First-principles data

Task: estimate the PBEsol result for hexagonal InN.
Answer: volume 15.5 A^3/atom
As measured, it has a volume of 15.39 Å³/atom (diffraction).

Q: What does PET-MAD-S 1.6 (machine-learned potential) give for monazite-type PbCrO4?
A: The volume is 14.6 A^3/atom.
Experiment gives PbCrO4 (P21/c) a volume of 14.62 Å³/atom (diffraction).

Q: What does PBEsol give for TiV2TaSi4 (space group Pmm2, #25)?
A: The volume is 14.1 A^3/atom.

Q: What does PBEsol give for Ta2Nb2C3N (space group P3m1)?
A: The volume is 10.8 A^3/atom.

Q: What does PBE give for ZnCdTe2 (space group P-4m2, #115)?
A: The volume is 32.5 A^3/atom.

Q: What does EAM (force field) give for WCu (space group Cmme, #67) (remark: doubtful: it relaxed to a cell whose proportions differ from the given one's by over 8%)?
A: The volume is 15.0 A^3/atom.

Task: estimate the PBEsol result for In3Ga3Sb2As4 (space group Cm).
Answer: volume 27.4 A^3/atom

Task: estimate the PBEsol result for In2GaAlSb4 (space group Pmm2, #25).
Answer: volume 31.7 A^3/atom

Task: estimate the PBEsol result for TiMoN2 (space group P-3m1, #164).
Answer: volume 9.6 A^3/atom

Q: What does SevenNet-l3i5 (machine-learned potential) give for W2Mo (space group C2/m)?
A: The volume is 16.1 A^3/atom.

Task: estimate the PBE result for WMoC (space group R3m).
Answer: volume 12.5 A^3/atom

Task: estimate the PBE result for MgAl4 (space group R-3m, #166).
Answer: volume 17.6 A^3/atom

Task: estimate the PBE+D3(BJ) result for Ga4TeSe2S (space group P3m1).
Answer: volume 25.0 A^3/atom

Task: estimate the PET-OMat-S (machine-learned potential) result for Cd2MgZnS2Se2 (space group Fmm2, #42).
Answer: volume 25.6 A^3/atom

Task: estimate the PBEsol result for In2Al3B3N8 (space group Pm).
Answer: volume 9.6 A^3/atom

Q: What does PBEsol give for In4SeS3 (space group Pm-3m, #221)?
A: The volume is 22.6 A^3/atom.